First-principles data

When the (101) surface of HfNb2N (P4/nmm) (9.3 Å film) is calculated with HSE06 hybrid DFT, the density of states within about 0.2 eV of the Fermi energy is 0.622 states/eV per atom. When Rh2Co3 (I4/mmm) is calculated with SevenNet-0 (machine-learned potential) (remark: without LO-TO splitting), the maximum zone-center phonon frequency (no LO-TO splitting) is 251 cm^-1. When LaZr7Si4 (Imma) (far pair) is calculated with HSE06 hybrid DFT (remark: doubtful: it includes the strain energy of another functional's geometry), the E_int of the pair (< 0 for attraction) is -0.058 eV. We ran DFT (PBEsol) on a Fe-for-Ni substitution in Ni4AgIn (No. 216) (1 in 16) (remark: doubtful) and found that its ΔE_sub is 0.32 eV. We ran r2SCAN meta-GGA on Ru substituting for Fe in Mg2FeTaO6 (R3) (1 in 4) (remark: not the ground state) and found that its calculated maximum bandgap in the neighbourhood of the Fermi energy is 0.397 eV and its calculated energy of the lowest unoccupied state relative to the highest occupied state is 0.397 eV. When neutral interstitial Pt in IrPtGe (No. 216) (24-atom cell) is calculated with DFT (PBEsol), the density of states within about 0.4 eV of the Fermi energy is 0.340 states/eV per atom. When Ca2Bi3 (C2/m) is calculated with r²SCAN+SOC (remark: doubtful: it includes the strain energy of another functional's geometry), the formation energy per atom is -0.70 eV per atom. When Ca substituting for Sr (16-fold site) in Sr3Ag11 (C2/m) (1 in 6) is calculated with PET-MAD-S 1.6 (machine-learned potential), the ΔE_sub is 0.05 eV. We ran HSE12 on a S-for-O substitution (site 2 of 3) in aluminum tetraoxycarbide (No. 36) (12.5% S) and found that its calculated maximum bandgap in the neighbourhood of the Fermi energy is 3.341 eV and its calculated energy of the lowest unoccupied state relative to the highest occupied state is 3.341 eV. When a sheet of BaSeS (Cmcm) (1 layer) is calculated with HLE17, the electron affinity χ is 3.81 eV. We ran PET-MAD-S 1.6 (machine-learned potential) on neutral Zr on the Hf site (site 2 of 4) in Hf4ZrS6Se4 (No. 156) (45-atom cell, from the pure elements) (remark: doubtful: it includes the strain energy of another functional's geometry) and found that its energy of formation is -0.01 eV. When KIrS2 (No. 164) is calculated with DFT (PBEsol), the cell volume per atom is 19.9 A^3/atom. We ran HSE06 hybrid DFT on Mg2CuAs2O8(0 0 1) (No. 2) (18.6 Å film) and found that its electron affinity χ is 4.74 eV. We ran r2SCAN meta-GGA on Ti substituting for Si in Cu2ZnSiS4 (Pmn21) (1 in 4) and found that its ΔE_sub is -1.77 eV. When neutral Pt on the Y site in Mg3Y3PtPd2 (No. 157) (54-atom cell) is calculated with HSE06 hybrid DFT, the density of states within about 0.4 eV of the Fermi energy is 0.544 states/eV per atom. When an In-for-Si substitution in monoclinic Cu2SiS3 (1 in 6) is calculated with r²SCAN+rVV10, the calculated maximum bandgap in the neighbourhood of the Fermi energy is 1.497 eV and the calculated energy of the lowest unoccupied state relative to the highest occupied state is 0.000 eV. In experiments on undoped Cu2SiS3 (Cc), the band gap is 2.56 eV (powder).